First-principles data

r2SCAN+rVV10 run on GdNO4 [Aem2] finished: V/N = 12.3 Å3/atom
r²SCAN run on AsGd12O28Ta3 [C2/m] finished: V/N = 13.4 Å3/atom
HSE06 run on Mg3Te2Se [Cc] finished: V/N = 31.1 Å3/atom
r²SCAN run on BaGe3O4 [P-62c] finished: V/N = 17.0 Å3/atom
r²SCAN run on Ga3O7SrY [Cmm2] finished: V/N = 13.8 Å3/atom
r²SCAN run on GeMn2Ni2Si [Pmc2_1] finished: V/N = 12.6 Å3/atom
r²SCAN run on O5Sc6 [C2/m] finished: V/N = 12.1 Å3/atom
r²SCAN run on Mg3Se4Zn [P-43m] finished: V/N = 25.4 Å3/atom
r²SCAN run on Sr3BiO6 [R-3] finished: V/N = 17.5 Å3/atom
r²SCAN run on BaCu2Ge [P6_3/mmc] finished: V/N = 22.1 Å3/atom
r²SCAN run on Br4Er4Os [C2/c] finished: V/N = 27.9 Å3/atom
r²SCAN run on MoN4Zn3 [Pmn2_1] finished: V/N = 12.1 Å3/atom [experiment: volume = 12.33 Å³/atom (295 K, diffraction)]
HSE06 run on AlCa5O25Si5TaTi3 [P-1] finished: V/N = 11.5 Å3/atom
HSE06+D3 run on TbZnPO [R-3m] finished: V/N = 16.0 Å3/atom
r²SCAN run on AgB90Hf44 [Cmmm] finished: V/N = 9.9 Å3/atom
r2SCAN+rVV10 run on AgZn2InTe4 [I-4] finished: V/N = 30.7 Å3/atom